Relaxed structures from a DFT study of Si on N's site in BN (P63/mmc)

They can include metastable forms and reference structures, such as a clean host or a free molecule. Learned potentials proposed many of the starting structures, and made any amorphous part.

A periodic cell (B48N47Si, charge +3), relaxed in r2SCAN+rVV10 with forces of up to 0.17 eV/Å left:
96
Lattice="3.7508 -6.4965 6.5286 -7.5016 0 6.5286 -5.001 -8.662 0" pbc="T T T"
N -3.791 -7.919 1.317
B -3.722 -5.035 1.429
B -1.251 -0.757 1.427
N -2.496 -5.773 1.489
N -3.749 -3.618 1.545
N 0.001 -1.45 1.488
N -2.493 -1.441 1.545
B -1.235 -5.049 1.61
N -1.249 -3.611 1.615
B -2.493 -2.892 1.578
B 0.004 -2.903 1.61
Si -5.002 -7.22 2.644
N -8.737 -9.383 4.935
N -1.265 -9.376 4.906
B -1.276 -7.938 4.932
N -0.02 -7.218 4.894
B -0.013 -5.779 4.918
N -1.257 -5.054 4.941
B -1.253 -3.611 4.95
N -4.996 -2.898 4.927
B -4.985 -1.453 4.92
B -3.759 -12.267 4.972
N -5.002 -11.547 4.96
N -2.508 -11.536 4.993
B -7.493 -10.102 4.971
B -5.001 -10.114 5.026
B -2.512 -10.077 4.959
N -6.223 -9.356 5.045
N -3.782 -9.346 5.031
B -8.72 -7.95 4.968
N -7.451 -7.214 5.036
N -2.55 -7.209 5.024
B -7.504 -5.774 5.014
B -2.496 -5.769 5.018
N -6.234 -5.094 5.034
N -3.763 -5.088 5.048
N 1.253 -5.054 4.968
B -6.238 -3.623 4.951
B -3.753 -3.616 4.969
N -2.498 -2.888 4.95
B -1.254 -12.218 5.068
B -6.214 -7.929 5.127
B -3.793 -7.915 5.113
B -4.997 -5.803 5.127
B 2.462 -5.802 5.059
B -1.251 -13.715 7.074
N -2.461 -14.414 7.844
N -1.251 -12.318 7.846
B -3.783 -13.7 7.973
N -3.757 -12.268 8.03
B -2.53 -11.53 7.972
B -11.248 -9.419 7.968
B -9.971 -7.205 7.97
N -10.011 -10.101 8.113
N -2.497 -10.115 8.111
B -8.752 -9.385 8.148
B -1.248 -9.383 8.123
N -8.762 -7.937 8.111
B 0.001 -7.221 8.123
N 0.009 -5.774 8.116
N -6.254 -12.27 8.218
B -7.506 -11.547 8.236
B -5.017 -11.54 8.161
N -7.51 -10.102 8.217
N -5.004 -10.105 8.205
B -6.257 -9.382 8.226
B -3.755 -9.384 8.195
N -6.254 -7.939 8.231
N -3.747 -7.944 8.242
N -1.243 -7.945 8.185
B -7.499 -7.215 8.195
B -2.497 -7.22 8.235
N -7.502 -5.775 8.207
B -6.248 -5.055 8.244
B -1.252 -5.049 8.205
N -6.251 -3.61 8.213
B -5.002 -2.892 8.204
B -4.999 -7.22 8.258
N -4.999 -5.776 8.274
N -2.495 -5.776 8.265
B -3.748 -5.053 8.268
N -3.754 -3.608 8.262
B -7.508 -10.095 11.41
B -5.001 -10.108 11.421
N -6.255 -9.386 11.387
N -3.742 -9.397 11.437
B -6.27 -7.945 11.406
N -6.234 -13.719 11.516
B -6.242 -12.27 11.48
N -7.505 -11.552 11.478
N -4.996 -11.555 11.46
B -3.747 -7.956 11.463
N -5.002 -7.22 11.473
N -2.493 -7.22 11.496
B -7.451 -14.463 11.601
N -8.749 -13.714 11.98

A periodic cell (B48N47Si, charge +2, atomic moments summing to 0.7 μB), relaxed in r2SCAN+rVV10 with forces of up to 0.22 eV/Å left:
96
Lattice="3.7508 -6.4965 6.5286 -7.5016 0 6.5286 -5.001 -8.662 0" pbc="T T T"
B -4.973 -7.222 0.882
N -3.716 -7.957 1.241
N -4.989 -5.812 1.503
N -2.501 -5.778 1.509
B -3.728 -5.039 1.535
B -1.248 -5.053 1.608
N -3.752 -3.608 1.632
B -0.001 -2.896 1.633
N 0.006 -1.443 1.566
B -1.237 -0.747 1.635
N -6.176 -7.904 1.677
N -1.256 -3.608 1.652
B -2.498 -2.885 1.658
N -2.493 -1.431 1.689
Si -5.082 -7.211 3.227
B -3.578 -8.073 4.179
B -5.068 -5.597 4.45
N -3.7 -9.434 4.62
B -6.421 -7.994 4.612
N -2.457 -7.246 4.559
B -2.493 -5.796 4.666
N -3.758 -5.053 4.667
B -4.969 -10.121 4.755
N -6.241 -9.391 4.787
B -1.221 -7.953 4.824
N -6.284 -5.006 4.838
N -4.989 -11.554 4.915
B -7.505 -10.122 4.918
B -2.466 -10.13 4.883
N -1.23 -9.396 4.898
N -7.547 -7.204 4.896
B -7.525 -5.749 4.902
N -1.253 -5.068 4.852
B -3.745 -3.604 4.863
B -1.244 -3.622 4.896
N -4.994 -2.879 4.933
N -2.491 -2.896 4.908
B -3.747 -12.273 5.036
N -8.747 -9.385 4.977
B -8.786 -7.949 5.003
N 0.012 -7.22 4.956
B -0.001 -5.783 4.954
B -6.259 -3.566 4.957
B -4.997 -1.441 4.997
N -2.487 -11.563 5.09
N -10.022 -7.215 5.098
N 1.251 -5.054 5.106
N -6.251 -0.712 5.096
B -1.246 -12.244 5.247
B 2.468 -5.785 5.248
B -11.236 -9.398 7.976
B -9.978 -7.224 7.952
N -3.751 -12.266 8.145
B -2.512 -11.537 8.1
N -10.003 -10.111 8.102
B -8.75 -9.39 8.115
N -8.748 -7.947 8.08
B -3.767 -13.695 8.184
N -6.258 -12.272 8.22
B -7.513 -11.551 8.208
B -5.018 -11.543 8.185
N -7.506 -10.11 8.175
N -5.007 -10.107 8.188
N -2.502 -10.11 8.17
B -6.259 -9.384 8.188
B -3.761 -9.381 8.195
B -1.253 -9.379 8.185
N -6.258 -7.943 8.194
N -3.757 -7.941 8.223
N -1.251 -7.939 8.229
B -7.502 -7.219 8.154
B -5.01 -7.219 8.219
B -2.509 -7.217 8.232
B -0.005 -7.217 8.231
N -7.509 -5.775 8.164
N -5.009 -5.776 8.233
N -2.503 -5.775 8.243
N 0.012 -5.77 8.237
B -6.257 -5.055 8.202
B -3.759 -5.055 8.231
B -1.258 -5.05 8.234
N -6.259 -3.61 8.188
N -3.76 -3.612 8.225
B -5.007 -2.892 8.181
N -5.01 -11.539 11.524
B -7.489 -10.105 11.518
B -5 -10.092 11.53
N -6.244 -9.38 11.517
B -6.247 -7.939 11.541
B -6.251 -12.267 11.601
N -7.503 -11.555 11.637
N -3.755 -9.362 11.551
B -3.75 -7.931 11.612
N -4.997 -7.204 11.653
B -7.484 -14.453 11.803
N -8.77 -13.709 12.179
